Within r²SCAN, Zr18N in P-3m1 (no spin) is found to have a volume per atom of 22.5 Å³ per atom.
Within r²SCAN+rVV10, orthorhombic AlSiP$_{3}$ in Pnma, No. 62 is found to have a volume per atom of 17.7 Å³ per atom. Measurements on it find a volume of 17.61 Å³/atom (diffraction).